When SiO2 (space group Imma) (+0.8% biaxial strain in the (100) plane) is calculated with non-SCC DFTB (tight binding), the energy relative to the unstrained cell is 1.310 meV/atom and the mean in-plane stress, positive in tension is 1.490 GPa.
When ordered Mg0.5Zn0.5O (space group P3m1) is calculated with HSE06@PBE, the computed smallest direct gap is 3.591 eV. As measured, Mg0.5Zn0.5O (alloy, P63mc) has a band gap of 4.5 eV (film).
When ZrPtSi (space group F-43m) is calculated with PET-MAD-S 1.6+D3(BJ) (machine-learned potential), the volume is 18.7 Å³/atom. When ZrPtSi (Pnma) is measured, the volume is 16.17 Å³/atom (295 K, diffraction).
We ran optB88-vdW on ordered Ga0.5Al0.5Sb (space group F-43m) and found that its hole mass (harmonic mean over directions) is 0.088 m_e.
When kesterite Cu2ZnSnSe4 (space group I-4) (uniaxial strain ∥ [001]: -4.5%) is calculated with DFT (PBE), the volume is 23.7 Å³/atom. When unstrained Cu2ZnSnSe4 (I-42m) is measured, the volume is 22.93 Å³/atom (diffraction).
We ran EAM (force field) on Au2Pb (space group Fd-3m) (under biaxial strain of +3.6% in the (110) plane) and found that its volume is 21.7 Å³/atom. Measurements on unstrained Au2Pb (Fd-3m) find a volume of 20.75 Å³/atom (diffraction).
We ran DFT (PBE) on ordered GeS0.25Se0.25Te0.5 (space group Pmm2) and found that its density is 5.455 g/cm³, its mean distance to the nearest neighbour is 2.728 Å, its lattice constant a is 4.060 Å, its lattice constant b is 5.848 Å, its lattice constant c is 8.421 Å and its mean distance from the Ge site to its 6 nearest neighbours is 2.935 Å.
We ran r2SCAN meta-GGA on La2ScAlO6 (space group P4/mmm) and found that its electron effective mass is 0.60 m_e.
We ran DFT (PBEsol) on B2 CoGa (space group Pm-3m) (remark: without LO-TO splitting) and found that its highest zone-center phonon is 243 cm-1.
When TiSiC2 (space group R3m) (-0.8% uniaxial strain along [11-20]) is calculated with DFT (PBEsol), the volume is 11.5 Å³/atom.
We ran DFT (PBEsol) on a sheet of WMo3O12 (+2% uniaxial strain in its plane, at right angles to a shortest lattice vector) and found that its energy relative to the unstrained cell is 3.612 meV/atom and its uniaxial stress, positive in tension is 3.869 N/m.
We ran DFT (PBEsol) on GaAl2 (space group I4/mmm) (at 7.5 GPa) (remark: without LO-TO splitting) and found that its highest zone-center phonon is 325 cm-1.
We ran DFT (PBE) on NiAs-type CrSe (space group P6_3/mmc) (remark: not the ground state) and found that its volume is 18.8 Å³/atom. Experiment gives it a volume of 17.69 Å³/atom (diffraction).
We ran DFT (PBE) on PbTiO2S (space group P4/mmm) and found that its volume is 15.7 Å³/atom.
We ran revTPSS on Sr2ZrRuO6 (space group C2/m) and found that its density of states within about 0.2 eV of the Fermi level is 0.520 states/eV per atom and its largest spin moment on one atom is 0.039 μB.
We ran PBE+D3(BJ) on a two-dimensional crystal of ordered Sn0.5Ge0.5Se0.5Te0.5 (uniaxially strained in-plane by -0.8%, normal to a shortest lattice vector) and found that its computed smallest direct gap is 0.841 eV.
When CaSn2ZnO4 (space group I4mm) (under biaxial strain of -1% in the (001) plane) is calculated with PBE+D3(BJ), the energy relative to the unstrained cell is 1.487 meV/atom and the mean in-plane stress, positive in tension is -1.282 GPa.
When ordered Cd0.75Mg0.25S0.75Se0.25 (space group P3m1) is calculated with DFT (PBE), the volume is 26.3 Å³/atom.
We ran PET-OMat-S (machine-learned potential) on MgCoF4 (space group Cmmm) and found that its shear modulus (Hill average) is 34.85 GPa and its Young's modulus (Hill average) is 93.24 GPa.
When zinc-blende GaBi (space group F-43m) is calculated with DFT (PBE), the volume is 33.6 Å³/atom.
We ran r2SCAN meta-GGA on LiVAs2O7 (space group P2_1) and found that its magnetic moment is 0.18 μB/atom.
When PtTi3GeSi3 (space group Pm) is calculated with r2SCAN meta-GGA (remark: doubtful: it includes the strain energy of another functional's geometry), the formation energy is -0.45 eV/atom.
We ran DFT (PBEsol) on ordered Ge0.25Si0.75O2 (space group Immm) (under biaxial strain of +2.25% in the (001) plane) and found that its computed smallest direct gap is 3.352 eV.
When Mg7ZnO8 (space group P2/m) (+3% biaxial strain in the (010) plane, other dimensions held) is calculated with r2SCAN meta-GGA, the computed band gap is 3.87 eV.